First-principles data

We ran vdW-DF-C09 on orthorhombic In₃AsSb₂ in Imm2 and found that its lowest optical phonon at the zone centre (negative if imaginary) is 35.07 cm⁻¹.

When orthorhombic Pb₃HfZr₂O₉ in Cmmm is calculated with SevenNet-l3i5 (machine-learned potential), the volume is 14.8 Å³ per atom.

We ran DFT (LDA) on rhombohedral ordered Zr₀.₅Ti₀.₅N in R3̄m and found that its density is 6.705 g/cm³, its mean distance to the nearest neighbour is 2.154 Å, its lattice constant a is 3.085 Å, its lattice constant c is 15.07 Å and its shortest distance from Ti to another atom is 2.129 Å.

We ran DFT-r2SCAN on monoclinic GeCSe₄ in C2/m (under 3 GPa pressure) and found that its theoretical band gap is 0.00 eV.

We ran DFT (LDA) on hexagonal W₃VS₈ in P6̄m2 (remark: doubtful: it includes the strain energy of another functional's geometry) and found that its formation energy is -1.12 eV per atom.

When orthorhombic LiC in Immm (under biaxial strain of +4.5% in the (001) plane, other dimensions fixed) is calculated with HSE06@PBE, the theoretical band gap is 4.79 eV.

We ran PET-OMat-S (machine-learned potential) on Pb5SnS4Se2 in P1 (-0.5% biaxial strain in the (001) plane) and found that its volume is 27.5 Å³ per atom.

When monoclinic Li₂CdGeO₄ in C2/m (constrained to the Li₂ZnGeO₄ lattice) is calculated with DFT-r2SCAN, the theoretical smallest direct gap is 3.098 eV.

When monoclinic ordered In₀.₃₇₅Al₀.₆₂₅N in Pm (constrained to the Ga₃Al₅N₈ lattice) is calculated with DFT-HSE06, the theoretical band gap is 3.47 eV.

When cubic perovskite SrSnO₃ is calculated with GW (G0W0@PBE), the theoretical band gap is 3.03 eV. In experiments on SrSnO3 (Pnma), the band gap is 4.1 eV.

When TiSi3O8 in P2/m is calculated with DFT-PBE, the theoretical smallest direct gap is 1.096 eV.

When tetragonal LiBeAs in P4/nmm (-2% uniaxial deformation along [100]) is calculated with GLLB-SC, the electron effective mass is 0.32 electron masses.

We ran DFT-r2SCAN on a nanosheet of PtS₂ (remark: doubtful) and found that its hole mass (harmonic mean over directions) is 0.761 m_e.

We ran DFT-r2SCAN on monoclinic SiO₂ in C2 and found that its theoretical band gap is 6.48 eV. In experiments on SiO2 (phase not stated), the band gap is 9.0 eV (indirect).

We ran DFT-PBE on LaLuAl2O6 in P4/mmm (remark: doubtful) and found that its hole mass (harmonic mean over directions) is 0.874 m_e.

When monoclinic ordered WS₀.₇₅Se₁.₂₅ in Cm (biaxially strained by +1.5% in the (100) plane) is calculated with GFN1-xTB (tight binding), the volume is 18.5 Å³ per atom.

When rhombohedral ordered In₀.₄Ga₀.₆P in R3m is calculated with DFT-PBEsol, the electron effective mass is 0.08 electron masses.

We ran DFT-r2SCAN on rock-salt AgCl (starting from the halite prototype) (remark: doubtful: it includes the strain energy of another functional's geometry) and found that its formation energy is -0.62 eV per atom. Experimentally, it has a formation enthalpy of -127.07 kJ/mol (cerargyrite, 298 K).

We ran EAM (force field) on cubic Pt₃Fe in Pm3̄m (constrained to the Ni₃Fe lattice) (remark: without LO-TO splitting) and found that its highest zone-center phonon is 305 cm⁻¹.

When cubic Ni₂AuPb in Fm3̄m is calculated with BLYP, the density of states within about 0.2 eV of the Fermi level is 0.866 states/eV per atom and the mean Fermi velocity is 4.159 10⁵ m/s.

When orthorhombic ZrSnHf₂Si₄O₁₆ in Immm (biaxially strained by -3.6% in the (001) plane) is calculated with r2SCAN+D3(BJ)-ATM, the electron effective mass is 0.72 electron masses.

We ran GFN1-xTB (tight binding) on orthorhombic CSi₇ in Amm2 (under 1.5 GPa pressure) and found that its volume is 18.8 Å³ per atom.

When willemite-II Si₃N₄ is calculated with DFT-PBEsol, the lowest optical phonon at the zone centre (negative if imaginary) is 273.1 cm⁻¹, the mean electronic relative permittivity is 4.731, the long-wavelength refractive index (mean over directions) is 2.175 and the birefringence (extraordinary less ordinary index) is 0.000. Experimentally, Si3N4 (amorphous, noncrystalline) has a refractive index of 2.066 (at 413.3 nm). Experimentally, Si3N4 (phase not stated) has an electronic permittivity of 4.

We ran PBE+D3(BJ) on monoclinic MgCdZn₂Te₄ in Cm and found that its theoretical smallest direct gap is 1.096 eV.

We ran DFT-r2SCAN on rhombohedral C₃Si in R3m and found that its formation energy is 0.39 eV per atom.

We ran HSE03 on Cs2CuYBr6 in Fm-3m and found that its theoretical smallest direct gap is 4.074 eV.

When Co in Fm-3m is calculated with rSCAN, the volume is 10.8 Å³ per atom. Experimentally, it has a volume of 11.17 Å³/atom (diffraction).

We ran DFT-PBE on Pb2Si3 in Cm (remark: doubtful: it includes the strain energy of another functional's geometry) and found that its formation energy is 0.37 eV per atom.

We ran SCAN on orthorhombic Sr₂HfTiO₆ in Pmm2 (biaxially strained by -3% in the (001) plane) (remark: doubtful) and found that its hole mass (harmonic mean over directions) is 1.364 m_e.

We ran DFT-PBE on orthorhombic Sr₂Zr₂P₃Cl₃ in Amm2 (under 1 GPa pressure) and found that its volume is 24.2 Å³ per atom.

When hexagonal V₆As₅P in P6̄2m (under 1.5 GPa pressure) is calculated with DFT-PBE, the theoretical band gap is 0.00 eV.

When cubic NaSb in Fm3̄m is calculated with PET-OMat-S (machine-learned potential), the energy relative to the P21/c structure is 556.8 meV/atom.